HfTa$_{2}$W$_{4}$N$_{7}$ (space group C2/m, #12), constrained to the HfTa$_{2}$Nb$_{4}$N$_{7}$ lattice
functional: DFT (PBE)
average nearest-neighbour interatomic distance: 2.136 Å
mean distance d$_{avg}$ of the 6 nearest atoms from the W site: 2.281 Å

rock salt PbS
functional: DFT (r2SCAN)
G$_{VRH}$: 32.32 GPa
aggregate Young's modulus Y (VRH): 81.82 GPa
single-crystal elastic constant C11: 139.2 GPa
single-crystal elastic constant C12: 17.66 GPa
single-crystal elastic constant C44: 20.58 GPa
expt.: shear modulus = 32.6 GPa (galena), Young's modulus = 70.2 GPa (300 K, from measured sound speeds, ultrasonic pulse-echo), C11 = 127 GPa (rock salt, 300 K), C12 = 29.8 GPa (galena, single crystal, 298 K), C44 = 25 GPa (single crystal)

Fe$_{2}$PdPt$_{3}$Ni$_{2}$ (space group Pmmm, #47)
functional: PW91
magnetization M: 1.16 Bohr magnetons per atom

W$_{6}$GaAl (space group Pm$\bar{3}$, #200), -1.2% uniaxial strain parallel to [110]
functional: DFT (PBEsol)
average volume per atom: 15.1 Å^3/atom

RuCo$_{2}$Ni$_{2}$Si$_{10}$ (space group R3m, #160), pressurized to 4.5 GPa
functional: DFT (PBEsol)
lattice parameter a: 3.750 Å
c: 47.27 Å
mass per unit volume: 5.339 g/cm³
average nearest-neighbour interatomic distance: 2.282 Å
shortest center-to-vertex distance in the Ni coordination polyhedron: 2.286 Å
longest center-to-vertex distance in the Ni coordination polyhedron: 2.371 Å

Au$_{4}$In$_{3}$Sn (space group Pmm2, #25), -1.5% equibiaxial strain in (010)
functional: DFT (PBE)
lattice parameter a: 3.778 Å
lattice parameter b: 4.435 Å
c: 10.49 Å
mass per unit volume: 11.81 g/cm³
average nearest-neighbour interatomic distance: 2.809 Å
shortest center-to-vertex distance in the Sn coordination polyhedron: 2.824 Å

AlBAs2 (space group Pmm2)
functional: r2SCAN+D3(BJ)
average volume per atom: 22.1 Å^3/atom

ZnSiCS (space group P3m1, #156)
functional: DFT (r2SCAN)
calculated band gap: 1.74 eV

Sr$_{2}$Ru$_{2}$N$_{3}$F$_{3}$ (space group Fmm2, #42)
functional: DFT (PBE)
density of electronic states g(E) within roughly 0.2 eV on either side of the Fermi level: 0.188 states/eV per atom

InAs, -1.5% uniaxial strain parallel to [111]
functional: DFT (PBEsol)
E(ε) − E(0): 1.616 meV atom⁻¹
uniaxial stress (+ tensile, − compressive): -1.264 GPa

Zn$_{3}$In$_{2}$O$_{6}$ (space group R3m, #160)
functional: DFT (PBEsol)
CBM effective mass: 0.13 m0

WS$_{2}$, atomically thin sheet
functional: DFT (PBEsol)
work function: 5.61 eV

marcasite-type RuP$_{2}$ (space group Pnnm, #58)
functional: PET-MAD-S 1.6 (machine-learned potential)
ΔE$_{f}$: -0.69 eV atom⁻¹

ZnLa$_{2}$P$_{2}$Te (space group P$\bar{6}$m2, #187), +1.5% (0001) biaxial strain, out-of-plane dimension fixed
functional: DFT (PBE)
remark: without LO-TO splitting
highest phonon wavenumber at q = 0 (without LO–TO splitting): 407 cm^-1

MnTe (space group Cmc2$_{1}$, #36), +0.75% uniaxial strain parallel to [010]
functional: HSEsol
highest spin magnetic moment among all atomic sites: 4.392 Bohr magnetons
expt.: unstrained MnTe (NiAs type, P63/mmc): ordered moment = 5 μB (for Mn)

cubic BaZrO$_{3}$ (space group Pm$\bar{3}$m, #221), +1.6% (110) biaxial strain, out-of-plane dimension fixed
functional: GW (G0W0@LDA)
calculated band gap: 4.56 eV
expt.: unstrained BaZrO3 (perovskite, Pm-3m): band gap = 5.0 eV (powder, optical spectroscopy)

HfTi$_{2}$W$_{3}$N$_{6}$ (space group P3m1, #156)
functional: vdW-DF
density of electronic states g(E) within roughly 0.4 eV on either side of the Fermi level: 0.381 states/eV per atom

Zr$_{2}$S$_{3}$Se (space group P3m1, #156)
functional: vdW-DF-cx
hole effective mass m$_{h}$* harmonically averaged over directions: 0.302 m0

Al$_{2}$CO (space group P$\bar{4}$m2, #115)
functional: PBE+D4
calculated band gap: 1.05 eV

Sn$_{2}$CuO$_{3}$ (space group P4/nmm, #129)
functional: rev-vdW-DF2
average volume per atom: 16.8 Å^3/atom

AgNbO3 (space group Pm-3m)
functional: HSE06@PBE
calculated minimum direct energy gap: 3.657 eV
expt.: AgNbO3 (Pbcm): band gap = 2.8 eV (polycrystal, UV-vis absorption)

Cu1 Mg1 O2 (space group P4mm, #99)
functional: DFT-LDA
remark: doubtful: it includes the strain energy of another functional's geometry
ΔE$_{f}$: -1.47 eV atom⁻¹

Hg6S2SeTe3 (space group Cm)
functional: DFT (PBEsol)
average volume per atom: 30.6 Å^3/atom

Pb2SnTiS6 (space group Fm-3m)
functional: rVV10
mass per unit volume: 5.405 g/cm³
average nearest-neighbour interatomic distance: 2.626 Å
lattice parameter a: 9.831 Å
minimum distance from Pb to any other atom: 3.476 Å

HgZnSTe (space group R3m), at 8 GPa
functional: PBE0
calculated minimum direct energy gap: 1.389 eV

ZrSn3S8, sheet, -0.75% uniaxial strain in its plane, at right angles to a shortest lattice vector
functional: PBE0@PBE
electron affinity: 5.24 eV

MoVC2 (space group R-3m)
functional: AM05
calculated band gap: 0.00 eV

Ba2OBr2 (space group Ibam)
functional: DFT-LDA
lowest ω$_{opt}$(Γ) (< 0 if imaginary): 60.71 cm^-1

cubic Cs$_{2}$SnBr$_{6}$
functional: HSE06@PBE
calculated minimum direct energy gap: 2.361 eV

D022 ZrAl$_{3}$
functional: DFT (PBE)
remark: doubtful
average Fermi velocity: 5.924 10⁵ m/s

Cs4RhCuC4 (space group P-3m1), +3% biaxial strain in the (11-20) plane
functional: PET-OMat-S (machine-learned potential)
E(ε) − E(0): 16.00 meV atom⁻¹
direction-averaged in-plane stress σ$_{ip}$ (positive for tension): 2.745 GPa

Nb$_{8}$CN$_{7}$ (space group C2/m, #12), under uniaxial strain of +1% in the [100] direction, other dimensions fixed
functional: DFT (r2SCAN)
density of electronic states g(E) within roughly 0.4 eV on either side of the Fermi level: 0.269 states/eV per atom
E(ε) − E(0): 1.850 meV atom⁻¹
uniaxial stress (+ tensile, − compressive): 5.784 GPa